| formula | space group | system | method | remark | result | lab value |
|---|---|---|---|---|---|---|
| Al4 As2 Cs1 La7 Si4 Te2 | R-3m, #166 | - | r²SCAN+rVV10 | - | surface energy of the lowest termination of the easiest face 0.50 J/m² | - |
| Al1 Ga3 O16 Sb2 Ta2 | P2, #3 | - | HSE | - | calculated band gap 4.4 eV | - |
| O4 Y2 | C2/m, #12 | - | r²SCAN | - | formation energy -3.2 eV per atom | - |
| Ag1 Rb1 S2 Se1 Zr1 | Pnma, #62 | - | r²SCAN | - | calculated least direct gap 0.76 eV | - |
| Ni13Si3 (nickel silicide) | Im-3m, #229 | - | r²SCAN | - | volume 10 Å³ per atom | - |
| NiPt2GaSb2 (nickel platinum gallium antimonide) | P63/mmc, #194 | - | r²SCAN | - | volume 18 Å³ per atom | - |
| BiAsO4 | C2/c | - | a fit to the RPA's screening (on r²SCAN's bands) | - | inverse range of the screening 1.44 Å⁻¹ | - |
| Zn4Po3Se | I-42m | - | HSE | - | calculated band gap 0.8 eV | - |
| Ra2ZrTaO6 | P63/mmc | - | r²SCAN | - | bulk modulus 151 GPa | - |
| (10-11)-oriented Ca1 Cr1 O6 Te1 surface | P-31c, #163 | - | r²SCAN | may be polar | surface energy 1.0 J/m² | - |
| Cs3 K1 O4 S1 Te1 | R3m, #160 | - | HSE | - | calculated band gap 3.0 eV | - |
| NiGaF7 (nickel gallium fluoride) | Pmma, #51 | (001)-oriented surface | HSE06, as a correction to r²SCAN+rVV10 | - | ionisation energy by HSE06 11.69 eV; electron affinity by HSE06 9.13 eV | - |
| As4 Cu6 Mg2 Na4 S12 Se1 | I-42m, #121 | - | r²SCAN | - | volume 23 Å³ per atom | - |
| SnS2 | I-42d | - | r²SCAN+rVV10 | - | density 3.74 g/cm³; energy above competing phases 108 meV/atom; cohesive energy 3.62 eV/atom | SnS2 (P-3m1): density = 4.47 g/cm³, cohesive energy = 3.49 eV per atom (heats of formation) |
| Li-Ni-Cu-Bi compound Li5Ni8Cu3Bi8 | R-3m, #166 | - | r²SCAN+rVV10 | with spin-orbit coupling | energy above competing phases 133 meV/atom | - |
| Os3 P2 Si1 Zr3 | P-62m, #189 | - | r²SCAN | - | volume 16 Å³ per atom | - |
| (001)-oriented As2 Ba3 Ca1 F2 surface | P-1, #2 | - | HSE06, as a correction to r²SCAN+rVV10 | about 0.9 eV more on a face of like energy | ionisation energy by HSE06 2.27 eV; electron affinity by HSE06 at the most stable face -0.02 eV | - |
| Ca2 Cl3 F1 I1 Li1 | P-1, #2 | - | r²SCAN+rVV10 | - | bulk modulus 14 GPa | - |
| CsYTe4 (cesium yttrium telluride) | P4/nmm, #129 | (112)-oriented surface | r²SCAN+rVV10 | - | surface energy 0.3 J/m² | - |
| Ag1 Ge2 Se4 Y1 | Fmm2, #42 | - | HSE | - | calculated least direct gap 1.05 eV | - |
| Fe-Ga compound Fe13Ga3 | Amm2, #38 | (100)-oriented surface | r²SCAN | on the second side of (100), next to Fe | barrier to splitting adsorbed NH3 in r2SCAN 1.01 eV; barrier to splitting gaseous NH3 in r2SCAN 0.40 eV; energy of NH3's fragments side by side in r2SCAN -0.99 eV; transition-state energy for splitting NH3 in r2SCAN 0.4 eV | - |
| AcCo2Si2 (actinium cobalt silicide) | P4/nmm, #129 | (103)-oriented surface | r²SCAN | - | surface energy 1.2 J/m² | - |
| monoclinic gallium(III) sulfide | Cc, #9 | - | HSE | - | calculated least direct gap 3.08 eV; calculated band gap with spin-orbit coupling 3.08 eV | band gap = 3.05 eV (monoclinic, single crystal, 300 K, thermoreflectance) |
| SrRuSi (strontium ruthenium silicide) | P4/nmm, #129 | - | r²SCAN | - | net magnetic moment 0.0 μB per atom | - |